Simulation summary

With hybrid DFT (HSE06), we obtain for RbSnBr3 (space group Pna21) a computed band-gap energy of 1.70 eV.
With hybrid DFT (HSE06), we obtain for CaGeO3 (space group R-3c) a computed band-gap energy of 3.68 eV.
With DFT (r2SCAN), we obtain for SnZnY (space group No. 194) a computed band-gap energy of 0.00 eV.
Calculations on ordered Fe₃Ga₀.₅Al₀.₅ (space group No. 123) with DFT-PBE yield a computed band-gap energy of 0.00 eV.
With r2SCAN+rVV10, we obtain for K₂Te₃ (potassium tritelluride) (space group No. 74) a computed band-gap energy of 0.33 eV.
Calculations on TaCuS₃ (space group No. 62) with hybrid DFT (HSE06) yield a computed band-gap energy of 1.26 eV. Experimentally, it has a band gap of 1.24 eV (photoluminescence).
With DFT (r2SCAN), we obtain for Pt₂ThLu (space group No. 62) a computed band-gap energy of 0.00 eV.
Calculations on Ho₄Ra₃O₉ (space group No. 155) with DFT (r2SCAN) (remark: 4f levels left out) yield a computed band-gap energy of 3.56 eV.
With DFT-PBE, we obtain for Tb₂CH₂ (space group No. 164) (remark: 4f levels left out) a computed band-gap energy of 0.00 eV.
Calculations on InNdF₆ (space group No. 74) with DFT-PBE (remark: 4f levels left out) yield a computed band-gap energy of 5.51 eV.
With GW (G0W0 from r2SCAN), we obtain for NbLi₄S₂Cl₃ (space group No. 187) (start: r²SCAN) a computed band-gap energy of 1.66 eV.
With DFT (r2SCAN), we obtain for PdTa2S6 (space group C2/m) a computed band-gap energy of 0.25 eV. Experiment gives PdTa2S6 (C2/m) a band gap of 0.82 eV (nanostructure, 3 layers).
With DD-r2SCANH with spin-orbit coupling, we obtain for ZnMgSi₂O₆ (space group No. 15) a computed band-gap energy of 8.06 eV.
With DFT-PBE, we obtain for PrSb₂O₄I (space group No. 123) (remark: 4f levels left out) a computed band-gap energy of 0.67 eV.
Calculations on PSI₃ (space group No. 11) with hybrid DFT (HSE06) yield a computed band-gap energy of 1.58 eV.
Calculations on V₂MgO₅ (space group No. 63) with hybrid DFT (HSE06) yield a computed band-gap energy of 3.82 eV.
With hybrid DFT (HSE06), we obtain for Cu2IBr (space group P-4m2) a computed band-gap energy of 2.35 eV.
Calculations on PtRuHf₂ (space group No. 225) with DFT (r2SCAN) yield a computed band-gap energy of 0.00 eV.
With DFT (r2SCAN), we obtain for monoclinic MnLi₂O₃ a computed band-gap energy of 2.72 eV. Experimentally, it has an optical gap of 2.03 eV (roughly, at an unstated temperature, from the optical absorption edge).
With r2SCAN+rVV10, we obtain for Li₂(OH)₂·H₂O (space group No. 40) a computed band-gap energy of 5.14 eV.
Calculations on ThLaPN₄ (space group No. 11) with hybrid DFT (HSE06) yield a computed band-gap energy of 3.26 eV.
Calculations on Rh₆HfB₃ (space group No. 186) with DFT (r2SCAN) yield a computed band-gap energy of 0.00 eV.
Calculations on Cs2PdCl4 (space group P4/mmm) with hybrid DFT (HSE06) yield a computed band-gap energy of 3.38 eV.
Calculations on Cd₂PdBa₅ (space group No. 69) with DFT (r2SCAN) yield a computed band-gap energy of 0.00 eV.